Computed values

PdPtSTe (R3m); r²SCAN+D3(BJ); a-axis lattice constant 3.802 angstrom; c-axis lattice parameter 18.96 angstrom; mass density 9.678 g/cm^3; mean nearest-neighbour distance 2.470 angstrom; average layer spacing d_avg 6.321 angstrom
NiPdSi₂ (Pmm2); r2SCAN (remark: doubtful); a-axis lattice constant 3.219 angstrom; length of lattice vector b 3.263 angstrom
In₃N₄Sc (Pm-3m), C replacing N (C_N) (next to 4 In and 2 Sc), with 6.25% carbon; PBEsol; a-axis lattice constant 4.612 angstrom; ⟨d⟩ from the doped site to its 6 NNs 2.298 angstrom; ΔV/V (per-atom volumes) 0.540 %
α-SnO (P4/nmm), Cu substituting for Sn, 1 in 16; r²SCAN+rVV10; a-axis lattice constant 3.784 angstrom; c-axis lattice parameter 4.770 angstrom; ⟨d⟩ from the doped site to its 4 NNs 1.938 angstrom; ΔV/V (per-atom volumes) -0.260 %
In4AlP5 (Cm); PBEsol; a-axis lattice constant 7.099 angstrom; length of lattice vector b 4.099 angstrom; c-axis lattice parameter 16.90 angstrom
GaInN₂ (Pmn2₁); PBE; a-axis lattice constant 3.387 angstrom; length of lattice vector b 5.945 angstrom; c-axis lattice parameter 5.479 angstrom; mass density 6.399 g/cm^3; mean nearest-neighbour distance 2.013 angstrom; mean nearest-neighbour (NN) distance of gallium for a coordination number of 4 2.002 angstrom
NaCl-type BaO; r2SCAN; a-axis lattice constant 5.544 angstrom; mass density 5.977 g/cm^3; mean nearest-neighbour distance 2.772 angstrom; closest atom–atom distance 2.772 angstrom [experiment: a = 5.52 Å (powder, X-ray diffraction), density = 5.992 g/cm³]
Ge₆Si₅Sn (Pm); r2SCAN; a-axis lattice constant 6.907 angstrom; length of lattice vector b 3.984 angstrom; c-axis lattice parameter 9.767 angstrom
PtSiS (P213); PBE; a-axis lattice constant 5.841 angstrom; mass density 8.509 g/cm^3; mean nearest-neighbour distance 2.295 angstrom; closest atom–atom distance 2.236 angstrom
tetragonal TlInTe2 (I4/mcm); r2SCAN; a-axis lattice constant 8.658 angstrom; c-axis lattice parameter 7.281 angstrom; mass density 6.990 g/cm^3; mean nearest-neighbour distance 3.035 angstrom; closest atom–atom distance 2.833 angstrom [experiment: a = 8.48, c = 7.189 Å (tetragonal TlSe-type (B37), powder, X-ray diffraction)]
BiLa₂ (I4/mmm), Ta replacing La (Ta_La) (5-fold site), on 1 of 20 sublattice sites; PBE; a-axis lattice constant 4.667 angstrom; c-axis lattice parameter 18.43 angstrom; ⟨d⟩ from the doped site to its 5 NNs 3.199 angstrom; ΔV/V (per-atom volumes) -2.876 %
SnGe2Si3N8 (Pm), Bi substituting for Si (site 1 of 3), 1 in 6; r2SCAN; a-axis lattice constant 8.199 angstrom; length of lattice vector b 3.123 angstrom; c-axis lattice parameter 7.995 angstrom; ⟨d⟩ from the doped site to its 4 NNs 2.151 angstrom; ΔV/V (per-atom volumes) 6.257 %